DFT results

monoclinic SnSi3O8 (space group C2/m), -2% uniaxial deformation along [010] by PBEsol+D3(BJ) -> calculated E_g (direct) 3.356 eV
orthorhombic VFeAs2 (space group Pmn2_1) by MACE-MPA-0 (machine-learned potential) -> formation energy -0.32 eV per atom
cubic BN (space group F-43m), -1.5% uniaxial deformation along [111] by DFT (PBEsol) (remark: without LO-TO splitting) -> ω_max(Γ) 1096 cm^-1; vs experiment: unstrained BN (F-43m): highest zone-centre phonon = 1054 cm⁻¹
TiSTe, nanosheet, +2% equibiaxial in-plane strain by r2SCAN meta-GGA (remark: without LO-TO splitting) -> ω_max(Γ) 338 cm^-1
cubic NiMo2 (space group Fm-3m), at p = 3 GPa by DFT (PBEsol) -> density of electronic states g(E) within roughly 0.2 eV on either side of the Fermi level 1.239 states/eV per atom, average Fermi velocity 3.647 10⁵ m/s
InSb3Se4Te2, nanosheet, at the lattice parameters of BiSb3Se4Te2 by DFT (PBEsol) (remark: doubtful) -> electron affinity χ 4.94 eV
orthorhombic CrCaB3O7 (space group Cmme) by PBE+U -> unit cell dimension a 7.999 angstrom, lattice parameter b 11.95 angstrom, lattice constant c 4.546 angstrom
cubic Ti2SrBaO6 (space group Fm-3m), (001)-plane biaxial strain: +2.4%, cell clamped out of plane by rigid-ion Morse (force field) -> strain energy E_s 15.14 meV per atom, mean biaxial stress (tension positive) 7.594 GPa
tetragonal NiCo3Fe4 (space group P4/mmm) by DFT (PBEsol) -> unit cell dimension a 2.815 angstrom, lattice constant c 11.10 angstrom, crystallographic density D_x 8.660 g/cm^3, avg. NN distance r_NN 2.422 angstrom, shortest Co–neighbor distance in the first coordination shell 2.415 angstrom, longest Co–neighbour distance in the first coordination sphere 2.432 angstrom
tetragonal ScLuO2Br2 (space group P4mm), -1.2% (001) biaxial strain by PBE+D3(BJ) (remark: without LO-TO splitting) -> ω_max(Γ) 601 cm^-1
tetragonal AlCuNi (space group I4mm) by RPBE -> density of electronic states g(E) within roughly 0.2 eV on either side of the Fermi level 0.462 states/eV per atom, average Fermi velocity 6.454 10⁵ m/s
Hf3Ge3N8 (space group R3) by DFT (PBE) -> frequency of the lowest Γ-point optical mode (negative values denote imaginary frequencies) 58.87 cm^-1
monoclinic MoWC2O2 (space group Cm), +2% uniaxial deformation along [010] by PBE+D3(BJ) -> unit cell dimension a 12.46 angstrom, lattice parameter b 2.863 angstrom, lattice constant c 3.707 angstrom, crystallographic density D_x 8.432 g/cm^3, avg. NN distance r_NN 1.629 angstrom, shortest W–neighbor distance in the first coordination shell 2.104 angstrom
monoclinic AlGa2As3 (space group Cc) by DFT (PBEsol) -> crystallographic density D_x 4.706 g/cm^3, avg. NN distance r_NN 2.461 angstrom, unit cell dimension a 6.967 angstrom, lattice parameter b 12.07 angstrom, lattice constant c 6.967 angstrom, lattice parameter β (conventional cell) 109.5 degrees
hexagonal Y2O3 (space group P6/mmm), initial symmetry P-62m by SevenNet-0 (machine-learned potential) -> atomic volume 18.9 Å^3/atom; vs experiment: Y2O3 (Ia-3): volume = 14.87 Å³/atom (diffraction)
cubic NbSrO3, -0.5% uniaxial deformation along [110] by DFT-LDA -> frequency of the lowest Γ-point optical mode (negative values denote imaginary frequencies) 101.5 cm^-1
wurtzite AlSb (space group P6_3mc) by PBE0 -> calculated E_g (direct) 2.172 eV; vs experiment: AlSb (F-43m): smallest direct gap = 2.3 eV (300 K)
tetragonal CrO (space group P4_2/mmc), -0.8% (001) biaxial strain by DFT (PBEsol) -> net magnetization 0.00 μB per atom
Pb2SSe, nanosheet, +1% uniaxial strain along the shortest lattice vector by HSEsol (remark: doubtful) -> valence band maximum below the vacuum level 4.71 eV
orthorhombic In3PAs2 (space group C222) by PBEsol+D3(BJ) -> calculated VBM–CBM gap 0.00 eV; vs experiment: In3PAs2 (alloy, F-43m): band gap = 0.7 eV (0 K, transmission edge and photoluminescence)
monoclinic PtHfS4 (space group P2/m), +2.4% (100) biaxial strain by rev-vdW-DF2 -> strain energy E_s 9.809 meV per atom, mean biaxial stress (tension positive) 3.249 GPa
tetragonal ZrHf3C2N2 (space group I4/mmm), -0.75% (001) biaxial strain by DFT (PBEsol) -> atomic volume 11.7 Å^3/atom
hexagonal CoMnGe, +0.8% (0001) biaxial strain by DFT (PBE) -> calculated VBM–CBM gap 0.00 eV
WSSe, nanosheet by LAK (remark: doubtful) -> electron affinity χ 4.26 eV